| crystal | symmetry | system | measured | functional | remark | result |
|---|---|---|---|---|---|---|
| In2Pd | I4/mcm, tetragonal | biaxially strained by +1.6% in the (100) plane, cell otherwise fixed | - | r2SCAN meta-GGA | - | avg. NN distance rNN 2.849 Å; smallest first-neighbour distance of indium 2.849 Å; maximum first-shell In–neighbour separation r_max 3.681 Å |
| CoCu3 | R-3m, rhombohedral | - | - | PET-OMat-S (machine-learned potential) | - | polycrystalline shear modulus in the Voigt-Reuss-Hill approximation 58.68 GPa; aggregate Young's modulus Y (VRH) 156.1 GPa; elastic stiffness coefficient c11 261.7 GPa; elastic stiffness coefficient c12 119.3 GPa; elastic stiffness coefficient c13 87.99 GPa; elastic stiffness coefficient c33 265.0 GPa |
| Sc3InAlN5 | Imm2 | - | - | PBE0 | - | calculated minimum direct band gap 3.005 eV |
| Fe3Pt6Sc2Zr | C2/m, monoclinic | - | - | PBEsol+SOC | - | net spin moment 0.62 μB per atom |
| GeLi2SSe3Sn | Cm, monoclinic | under biaxial strain of +0.8% in the (100) plane | - | PBE0 | - | calculated VBM–CBM gap 2.91 eV |
| As2GaIn3N2 | P3m1, trigonal | - | - | PET-MAD-S 1.6 (machine-learned potential) | without LO-TO splitting | maximum zone-center phonon frequency (no LO-TO splitting) 542 cm^-1 |
| MgNbNi2 | P4/mmm, tetragonal | - | - | HSE06 hybrid DFT | doubtful: it includes the strain energy of another functional's geometry | heat of formation -0.12 eV per atom |
| BiGaMg2O6 | R3, rhombohedral | under biaxial strain of -4.5% in the (10-10) plane | - | QSGW | - | calculated minimum direct band gap 4.226 eV |
| Cd4SeTe3 | P-43m, cubic | - | - | DFT (PBEsol) | - | volume 32.7 Å³ per atom |
| ReRh2 | Cmcm, orthorhombic | - | - | HSE06 hybrid DFT | - | volume 13.6 Å³ per atom |
| VMnIn | I4mm | - | - | HSE06 hybrid DFT | - | density of electronic states g(E) within roughly 0.2 eV on either side of the Fermi level 0.574 states/eV per atom; average vF 4.187 10⁵ m/s; polycrystalline shear modulus in the Voigt-Reuss-Hill approximation 101.8 GPa; aggregate Young's modulus Y (VRH) 254.4 GPa; elastic stiffness coefficient c11 311.2 GPa; elastic stiffness coefficient c12 115.8 GPa |
| silver hexafluorotantalate (AgTaF6) | R-3m, rhombohedral | - | - | SevenNet-l3i5 (machine-learned potential) | - | frequency of the lowest Γ-point optical mode (negative values denote imaginary frequencies) -29.12 cm^-1 |
| Fe2NVZn | P4/mmm, tetragonal | - | - | r2SCAN meta-GGA | not the ground state | heat of formation -0.26 eV per atom |
| AuPtZr2 | P4/mmm, tetragonal | - | - | DFT (PBEsol) | - | heat of formation -0.72 eV per atom |
| PtAg5 | P-6m2 | - | - | r2SCAN meta-GGA | - | volume 16.8 Å³ per atom |
| Sc6Al2NO | Fm-3m | - | - | TM | - | volume 16.9 Å³ per atom |
| beta-yttrium disilicate | C2/m, monoclinic | - | volume 12.91 Å³/atom (100 K, diffraction) | DFT (PBEsol) | - | volume 12.9 Å³ per atom |
| Cu3Nb2 | Immm, orthorhombic | - | - | SevenNet-0 (machine-learned potential) | - | frequency of the lowest Γ-point optical mode (negative values denote imaginary frequencies) 22.78 cm^-1 |
| Au2InGaSe2Te2 | C2 | - | - | B3PW91 | - | calculated minimum direct band gap 0.855 eV |
| PbSiO3 | Pm-3m | -4.5% biaxial strain in the (001) plane, other dimensions held | - | HSE06 hybrid DFT | - | calculated VBM–CBM gap 3.50 eV |
| K2ScSbTe2S2 | P2/m | - | - | DFT (PBEsol) | - | transverse wave speed cT in a polycrystalline solid 2.322 km s⁻¹; Debye temperature from elastic constants 249.8 K |
| Ru2RhNi | P2/m | - | - | r2SCAN meta-GGA | - | density ρ 11.67 g/cm^3; avg. NN distance rNN 2.626 Å; lattice constant a 4.534 Å; cell length b 2.650 Å; unit cell dimension c 4.561 Å; conventional unit cell angle β 109.2 ° |
| MgZnS2 | I-42d | - | - | HSE06+BSE | - | refractive index at 589 nm including excitonic effects 2.386 |
| KO5PZr | C2/c, monoclinic | at the lattice parameters of AgZrPO5 | - | RS-DDH | - | calculated VBM–CBM gap 6.96 eV |